Simulation summary

1. rhombohedral Pb3CdSTe3 in R3m, #160: DFT (r2SCAN) formation energy -0.52 eV/atom
2. CoPd3 in P4/mmm, -2% biaxial strain in the (001) plane: PBEsol+SOC density of states within about 0.2 eV of the Fermi level 1.012 states/eV per atom, largest spin moment on one atom 1.973 μB, largest orbital moment on one atom, in size 0.099 μB; vs lab value: unstrained CoPd3 (alloy, Fm-3m): ordered moment 2 μB (for Co, neutron diffuse scattering)
3. L12 trinickel silicide, under uniaxial strain of -1% in the [110] direction: DFT (PBEsol) density of states within about 0.2 eV of the Fermi level 0.548 states/eV per atom, mean Fermi velocity 1.521 10⁵ m/s, energy relative to the unstrained cell 1.065 meV/atom, uniaxial stress, positive in tension -3.398 GPa
4. MgCdZn2S4 in P3m1: PET-OMat-S+D3(BJ) (machine-learned potential) lowest optical phonon at the zone centre (negative if imaginary) 41.98 cm⁻¹, mean lattice thermal conductivity at 300 K 8.009 W/(m K), lattice thermal conductivity across the c axis at 300 K 9.278 W/(m K), lattice thermal conductivity along the c axis at 300 K 5.471 W/(m K), mean lattice thermal conductivity at 300 K with a single isotope of each element 8.317 W/(m K)
5. monoclinic Li3Tl2Br5 in C2/m, #12, biaxial ε_∥ = +0.5%, (001) plane: hybrid DFT (HSE06) computed smallest direct gap 4.283 eV
6. tetragonal Fr5HCl4 in I4/m, #87: LAK (remark: doubtful: it includes the strain energy of another functional's geometry) formation energy -1.80 eV/atom
7. LaInSiSn in Pmmm, on the lattice of LaInGaSn: DFT (LDA) computed band gap 0.00 eV
8. ScNi4Cu in F-43m, at 6 GPa: DFT (LDA) lowest optical phonon at the zone centre (negative if imaginary) 107.7 cm⁻¹